Computed values

Sc3PdGa2 [P4/mmm] by r2SCAN meta-GGA -> lattice constant a 3.346 Å, lattice constant c 9.859 Å, density 5.726 g/cm³, mean distance to the nearest neighbour 2.875 Å
RuNO2F6 [Cmmm, No. 65], at 3 GPa by r2SCAN+D3(BJ) -> lattice constant a 6.716 Å, lattice constant b 6.375 Å, lattice constant c 5.406 Å, density 3.746 g/cm³, mean distance to the nearest neighbour 1.636 Å, shortest distance from N to its first shell of neighbours 1.113 Å
ZrGeO4 [I41/amd, No. 141], +0.5% (001) biaxial strain by r2SCAN meta-GGA -> lattice constant a 6.746 Å, lattice constant c 6.255 Å, density 5.317 g/cm³, mean distance to the nearest neighbour 1.811 Å, shortest distance from Ge to its first shell of neighbours 1.745 Å, longest distance from Ge to its first shell of neighbours 1.745 Å [observed: unstrained ZrGeO4 (I41/amd): a = 6.694, c = 6.265 Å (powder, X-ray diffraction)]
SrSc2O4 [Ama2, No. 40], -0.5% (010) biaxial strain by r2SCAN meta-GGA -> lattice constant a 8.708 Å, lattice constant b 9.521 Å, lattice constant c 5.711 Å, density 3.389 g/cm³, mean distance to the nearest neighbour 2.033 Å, shortest distance from Sr to its first shell of neighbours 2.435 Å [observed: unstrained SrSc2O4 (Pnma): density 4.59 g/cm³]
MgV2O6 [C2/m, No. 12] by DFT (PBEsol) -> lattice constant a 9.890 Å, lattice constant b 3.463 Å, lattice constant c 6.994 Å, density 3.112 g/cm³, mean distance to the nearest neighbour 1.734 Å, β of the conventional cell 98.13 ° [observed: a = 9.279, b = 3.502, c = 6.731 Å (powder, X-ray diffraction, on the paper's own axes)]
ordered Cs0.25Rb0.75Sr0.5Ca0.5As [Fmm2, No. 42], at 0.5 GPa by r2SCAN meta-GGA -> lattice constant a 10.54 Å, lattice constant b 10.54 Å, lattice constant c 16.00 Å, density 3.530 g/cm³, mean distance to the nearest neighbour 3.178 Å, shortest distance from Rb to its first shell of neighbours 3.465 Å
Cs2AgAs [Cmcm, No. 63], +1.5% (001) biaxial strain by r2SCAN meta-GGA -> lattice constant a 11.35 Å, lattice constant b 8.308 Å, lattice constant c 6.379 Å, density 4.956 g/cm³, mean distance to the nearest neighbour 3.188 Å, shortest distance from Ag to its first shell of neighbours 2.546 Å
BaLaPd2P2 [P-3m1, No. 164] by r2SCAN meta-GGA -> lattice constant a 4.246 Å, lattice constant c 8.750 Å, density 6.697 g/cm³, mean distance to the nearest neighbour 2.724 Å
MgZn2O3 [I4/mmm, No. 139], +2.25% (001) biaxial strain by r2SCAN meta-GGA -> lattice constant a 3.076 Å, lattice constant c 12.48 Å, density 5.709 g/cm³, mean distance to the nearest neighbour 2.076 Å, shortest distance from Zn to its first shell of neighbours 2.082 Å, longest distance from Zn to its first shell of neighbours 2.175 Å
BaMgAsBr [P4/nmm], +1% biaxial strain in the (110) plane by r2SCAN meta-GGA -> lattice constant a 4.781 Å, lattice constant c 10.48 Å, density 4.386 g/cm³, mean distance to the nearest neighbour 2.975 Å, shortest distance from Br to its first shell of neighbours 3.202 Å, longest distance from Br to its first shell of neighbours 3.406 Å
In2Bi2Se5 [P-3m1, No. 164], -4.5% (0001) biaxial strain by r2SCAN+D3(BJ) -> lattice constant a 3.976 Å, lattice constant c 17.11 Å, density 7.393 g/cm³, mean distance to the nearest neighbour 2.839 Å, shortest distance from Bi to its first shell of neighbours 2.814 Å, longest distance from Bi to its first shell of neighbours 3.091 Å
PbO [P63mc, No. 186] by r2SCAN+rVV10 -> lattice constant a 3.982 Å, lattice constant c 12.19 Å, density 8.857 g/cm³, mean distance to the nearest neighbour 2.244 Å [observed: PbO (litharge (tetragonal), P4/nmm): density 9.3 g/cm³]
ZrSn2S5Se [P3m1], -0.8% biaxial strain in the (0001) plane by r2SCAN+D3(BJ) -> lattice constant a 3.661 Å, lattice constant c 17.97 Å, density 4.522 g/cm³, mean distance to the nearest neighbour 2.578 Å, shortest distance from Se to its first shell of neighbours 2.663 Å, longest distance from Se to its first shell of neighbours 2.663 Å
MgHgO2 [R-3m] by r2SCAN meta-GGA -> lattice constant a 3.199 Å, lattice constant c 18.04 Å, density 8.002 g/cm³, mean distance to the nearest neighbour 2.011 Å
Nb3Fe2Pd [P4/mmm, No. 123] by r2SCAN meta-GGA (remark: doubtful: the cells may be in different spin or electronic states, so their differences needn't come from the stated change) -> lattice constant a 2.960 Å, lattice constant c 10.40 Å, mean distance to the nearest neighbour 2.681 Å
BeZnTe2 [P-4m2, No. 115] by r2SCAN meta-GGA -> lattice constant a 4.152 Å, lattice constant c 5.926 Å, density 5.357 g/cm³, mean distance to the nearest neighbour 2.517 Å, shortest distance from Te to its first shell of neighbours 2.483 Å, longest distance from Te to its first shell of neighbours 2.622 Å
InBNP [P3m1, No. 156], at 10 GPa by HSE06 hybrid DFT -> lattice constant a 3.271 Å, lattice constant c 5.580 Å, density 5.481 g/cm³, mean distance to the nearest neighbour 1.787 Å, shortest distance from B to its first shell of neighbours 1.520 Å, longest distance from B to its first shell of neighbours 1.520 Å
antiperovskite Sc3SnC by r2SCAN meta-GGA -> lattice constant a 4.523 Å, density 4.767 g/cm³, mean distance to the nearest neighbour 2.449 Å [observed: a = 4.516 Å (cubic antiperovskite)]
ordered Ba1.5Sr0.5Ag2Se3 [Cm, No. 8] by HSE06 hybrid DFT -> lattice constant a 16.27 Å, lattice constant b 4.396 Å, lattice constant c 12.96 Å, density 5.949 g/cm³, mean distance to the nearest neighbour 2.870 Å, β of the conventional cell 122.2 °
In3AlN3As [P3m1, No. 156] by r2SCAN meta-GGA -> lattice constant a 3.646 Å, lattice constant c 11.88 Å, density 5.932 g/cm³, mean distance to the nearest neighbour 2.120 Å
MgCu2GeSe4 [I-42m] by r2SCAN meta-GGA -> lattice constant a 5.720 Å, lattice constant c 11.06 Å, density 4.956 g/cm³, mean distance to the nearest neighbour 2.428 Å, shortest distance from Cu to its first shell of neighbours 2.408 Å, longest distance from Cu to its first shell of neighbours 2.408 Å
ordered PbS0.25Se0.5Te0.25 [P4/mmm, No. 123], -1% (001) biaxial strain by r2SCAN meta-GGA -> lattice constant a 4.366 Å, lattice constant c 12.46 Å, density 8.015 g/cm³, mean distance to the nearest neighbour 3.032 Å, shortest distance from Te to its first shell of neighbours 3.087 Å, longest distance from Te to its first shell of neighbours 3.271 Å
Co4PdPt3 [I4/mmm] by r2SCAN meta-GGA -> lattice constant a 5.353 Å, lattice constant c 7.448 Å, density 14.43 g/cm³, mean distance to the nearest neighbour 2.655 Å
In5AlP3As3 [P3m1, No. 156] by r2SCAN meta-GGA -> lattice constant a 4.196 Å, lattice constant c 20.57 Å, density 4.865 g/cm³, mean distance to the nearest neighbour 2.544 Å